Simulation summary

Formula  Symmetry  System  Functional  Remark  Cell volume per atom [Å³/atom]  experiment
Co3Rh  #187  -  PET-OMat-S (machine-learned potential)  -  11.8  -
Mg2SiO4 (magnesium orthosilicate)  #227  +1% uniaxial strain along [001]  PBEsol  -  9.5  unstrained Mg2SiO4 (Fd-3m): volume 9.36 Å³/atom (diffraction)
L10 PtNi  #123  -  SevenNet-l3i5 (machine-learned potential)  -  13.5  -
ScAlBi2  R3m  -  PBE  -  35.8  -
InCuCo  #156  -  PBE  -  14.7  -
ordered CdS0.8Te0.2  #119  -  Stillinger-Weber (force field)  -  26.5  -
cubic perovskite cesium tin fluoride  -  -  PET-OMat-S (machine-learned potential)  -  22.2  CsSnF3 (P21/c): volume 22.72 Å³/atom (296 K, diffraction)
Ni6CoPd  #166  -  PBEsol  -  11.1  -
Ag3Li  #194  -  PBE  -  17.1  -
silicon-I  -  -  SCAN  -  20.1  volume 20.02 Å³/atom (diffraction)
VW  I41/amd  -1.5% biaxial strain in the (001) plane  PBEsol  -  14.2  -
Co (cobalt)  #225  -  PBE  doubtful  10.3  volume 11.17 Å³/atom (diffraction)